Computed values

crystal  symmetry  case  experiment  functional  remark  result
wurtzite SiC  -  -2% biaxial strain in the (11-20) plane  unstrained SiC (3-layer polytype, F-43m): highest zone-centre phonon 795 cm⁻¹ (Raman)  MEAM (force field)  without LO-TO splitting  top zone-centre optical mode 1271 1/cm
tetragonal Al2AgCo  P4/mmm  on the lattice of CoCuAl2  -  PET-OMat-S (machine-learned potential)  -  softest optical mode frequency at q = 0 (negative if unstable) 138.0 1/cm